Simulation summary

| Formula | Space group | Case | Method | Remark | Result | lab value |
|---|---|---|---|---|---|---|
| Au3Sb2 | - | (0001) film, about 8 Å thick, with platinum in place of the outermost gold | PBEsol | - | calculated VBM–CBM gap 0.00 eV | - |
| Hf2PdGe2(100) slab | P4/mbm, tetragonal | slab thickness = 6.5 Å | PBEsol | - | workfunction 3.77 eV | - |
| ScRu2Bi | Fm-3m | (110) surface, 9.1 Å film | mBEEF | doubtful | D(E) averaged from about 0.2 eV below to about 0.2 eV above EF 0.495 states/eV per atom | - |
| Ca2N | R-3m, rhombohedral | nitrogen-site carbon, 1 of 16 replaced | PBEsol | - | D(E) averaged from about 0.4 eV below to about 0.4 eV above EF 0.336 states/eV per atom | - |
| HfScMn4Al8 | P4/mmm, tetragonal | - | r2SCAN | - | total magnetic moment per atom 0.67 μB per atom | - |
| LaZnAs2(100) slab | P4/nmm, tetragonal | slab thickness = 8.1 Å | GAM | - | workfunction 3.68 eV | - |
| LaCrOSe2 | C2/m | (010) surface, 3.9 Å film | r2SCAN | - | workfunction 4.91 eV | - |
| Ca3Y | P4/nmm, tetragonal | neutral calcium vacancy (site 2 of 3), supercell of 32 atoms, under calcium-rich conditions | LDA | - | formation energy E_f 1.45 eV | - |
| LiNi2Si | Fm-3m | (110) surface, 9.7 Å film | r2SCAN | - | workfunction 4.04 eV | - |
| Rh2B(010) slab | Pnma, orthorhombic | slab thickness = 7.5 Å | HISS+SOC | - | D(E) averaged from about 0.2 eV below to about 0.2 eV above EF 0.528 states/eV per atom | - |
| K3NaP2O6F2 | P-3m1 | neutral Na-on-K antisite (20-fold site), 28-atom cell, from the pure elements | HSE06 | doubtful: it includes the strain energy of another functional's geometry | formation energy E_f 0.22 eV | - |
| Bi2GeO5 | Cm, monoclinic | oxygen-site arsenic (site 3 of 4), 1 of 20 replaced | HSE06 | - | substitution energy E_sub 4.42 eV | - |
| ordered Mg0.25Cd0.75S0.75Se0.25 | P1, triclinic | cadmium-site bismuth (next to 3 S and 1 Se), 1 of 12 replaced | HSE06 | - | substitution energy E_sub 2.53 eV | - |
| Ti2CrTa3C6 | P-1, triclinic | carbon-site silicon (next to 2 Cr, 3 Ta and 1 Ti), 1 of 12 replaced | HSE06 | - | D(E) averaged from about 0.4 eV below to about 0.4 eV above EF 0.234 states/eV per atom; spin polarisation of the electronic states near the Fermi level -5.29 %; total magnetic moment per cell 1.561 Bohr magnetons; maximum local spin moment 1.157 Bohr magnetons | - |
| Ruddlesden-Popper K3Ni2F7 | - | fluorine-site selenium (site 3 of 3), 1 of 14 replaced | PBEsol+DMFT | not the ground state | largest long-lived d-shell local moment in the paramagnetic state 1.936 Bohr magnetons; largest equal-time local magnetic moment of any d shell 1.952 Bohr magnetons | - |
| Zr2Pd2Au(001) slab | Cmcm, orthorhombic | slab thickness = 9.7 Å | PBEsol | - | D(E) averaged from about 0.2 eV below to about 0.2 eV above EF 0.774 states/eV per atom | - |
| Zr2V3Cr | R-3m, rhombohedral | vanadium-site niobium, 1 of 12 replaced | r2SCAN+SOC | - | substitution energy E_sub 0.10 eV | - |
| Sn2PbP2Se6 | P-3, trigonal | - | PET-OMAD-S (machine-learned potential) | - | formation energy per atom -0.24 eV atom⁻¹ | - |
| TaWS3Se | Pm, monoclinic | sheet, 1L | HSE12+SOC | - | D(E) averaged from about 0.2 eV below to about 0.2 eV above EF 0.228 states/eV per atom | - |
| cubic CsCdCl3 | Pm-3m | neutral Cs interstitial, 40-atom cell | PBEsol | - | calculated widest band gap in the vicinity of the Fermi level 1.933 eV; calculated HOMO-LUMO energy gap ΔEHL 0.000 eV | undoped CsCdCl3 (P63/mmc): optical gap 4.75 eV (optical absorption) |
| Na2SrO2 | P-3m1, trigonal | strontium-site barium, 1 of 6 replaced | HSE06 | - | calculated widest band gap in the vicinity of the Fermi level 4.220 eV; calculated HOMO-LUMO energy gap ΔEHL 4.220 eV | - |
| BeO | Pm-3n | - | r2SCAN | - | a-axis lattice constant 4.642 Å | - |
| MoO2Cl2 | Cc | sheet, 2 layers | HSE06 | - | calculated VBM–CBM gap 3.25 eV | - |
| AlSiO3 | - | (10-10) film, about 8 Å thick (on the ordered crystal's own axes), with S for the outermost O | PBEsol | - | electron affinity (EA) 2.79 eV | - |
| MoGeSi | P4/nmm, tetragonal | neutral silicon vacancy, 24-site supercell | MS1 | - | D(E) averaged from about 0.4 eV below to about 0.4 eV above EF 0.339 states/eV per atom | - |
| Sc5AlN6 | Cmmm | neutral Sc vacancy (site 2 of 3), 24-atom cell, from the pure elements | PBEsol | doubtful | formation energy E_f 9.49 eV | - |
| tetragonal Nb4N3 | - | niobium-site magnesium (5-fold site), 25% Mg doping | AM05 | - | D(E) averaged from about 0.4 eV below to about 0.4 eV above EF 0.345 states/eV per atom | - |
| TiNbAl6 | C2/m | (010) surface, 5.7 Å film | PBEsol | - | D(E) averaged from about 0.2 eV below to about 0.2 eV above EF 0.787 states/eV per atom | - |
| Sr2TaNO3 | Cmcm, orthorhombic | - | PBEsol | - | cell volume per atom 14.6 Å³/atom | - |
| Pt4AgCu5(101) slab | P4/mmm, tetragonal | slab thickness = 8.1 Å | HSE06 | - | calculated VBM–CBM gap 0.00 eV | - |
| ordered Ba0.5Sr0.5MgBi2(100) slab | I4mm, tetragonal | slab thickness = 9.3 Å | HSE06 | - | calculated Eg^dir 0.155 eV | - |
| Ca3Pt7Zn2 | C2/m, monoclinic | zinc-site silver, 1 of 6 replaced | HSE06 | doubtful: it includes the strain energy of another functional's geometry | substitution energy E_sub 1.36 eV | - |